DFT results

Within r2SCAN, TiPdSi (Pnma) is found to have a lattice constant a of 6.333 Å, a lattice constant b of 3.770 Å and a lattice constant c of 7.388 Å. Experiment gives it a = 6.324, b = 3.779, c = 7.394 Å (quoted from experiment, on the paper's own axes).
Within r2SCAN, the Cd_{Au} defect in Ti2VAu (P4/mmm) (sublattice concentration 1/8) is found to have a lattice constant a of 3.156 Å, a lattice constant c of 6.390 Å, a mean distance from the doped site to its 14 nearest neighbours of 2.981 Å and a change in volume per atom of 0.682 %.
Within rVV10, the Nb_{Hf} defect (site 1 of 2) in Hf2ZrVSe8 (P2/m) (sublattice concentration 1/4) is found to have a lattice constant a of 6.451 Å, a lattice constant b of 3.719 Å, a lattice constant c of 12.29 Å, a mean distance from the doped site to its 6 nearest neighbours of 2.667 Å and a change in volume per atom of -0.227 %.
Sc substituting for Hf in HfMoFe4 (F-43m) (1 in 4) was studied in r2SCAN, where its lattice constant a equals 6.914 Å, its mean distance from the doped site to its 16 nearest neighbours equals 2.900 Å and its change in volume per atom equals -0.220 %.
Within r2SCAN, A15 Ti3Au is found to have a lattice constant a of 5.083 Å. When it is measured, a = 5.094 Å (A15).
Within r2SCAN, Co2AgSn4 (C2/m) (remark: doubtful: the k-mesh, or the interpolation on it, may be too coarse) is found to have a lattice constant a of 7.256 Å and a lattice constant b of 4.164 Å.
Within r2SCAN, the Ga_{Ge} defect (next to 4 Cu and 4 V) in ZrVCu2Ge4 (P4mm) (sublattice concentration 1/16) is found to have a lattice constant a of 3.696 Å, a lattice constant c of 8.902 Å, a mean distance from the doped site to its 8 nearest neighbours of 2.599 Å and a change in volume per atom of -0.095 %.
Within r2SCAN, In3AlSb4 (Fmm2) is found to have a lattice constant a of 9.136 Å, a lattice constant b of 9.141 Å, a lattice constant c of 12.89 Å, a density of 5.295 g/cm³, a mean distance to the nearest neighbour of 2.742 Å and a mean distance from Al to its 4 nearest neighbours of 2.687 Å.
Within r2SCAN, the Cd_{Ga} defect (site 2 of 2) in ScGa2N3 (Cmc21) (sublattice concentration 1/8) is found to have a lattice constant a of 3.314 Å, a lattice constant b of 17.48 Å, a lattice constant c of 5.244 Å, a mean distance from the doped site to its 4 nearest neighbours of 2.182 Å and a change in volume per atom of 3.140 %.
The Co_{Ir} defect in RuIr3 (Pm-3m) (sublattice concentration 1/24) was studied in r2SCAN, where its lattice constant a equals 3.820 Å, its mean distance from the doped site to its 12 nearest neighbours equals 2.690 Å and its change in volume per atom equals -0.569 %.
Within r2SCAN, Ca2Zn2As3 (P-1) is found to have a lattice constant a of 4.174 Å, a lattice constant b of 8.064 Å and a lattice constant c of 9.626 Å.
Within r2SCAN, the In_{Nb} defect in D022 NbAl3 (20% In substitution) is found to have a lattice constant a of 3.923 Å, a lattice constant c of 8.468 Å, a mean distance from the doped site to its 12 nearest neighbours of 2.906 Å and a change in volume per atom of 3.364 %.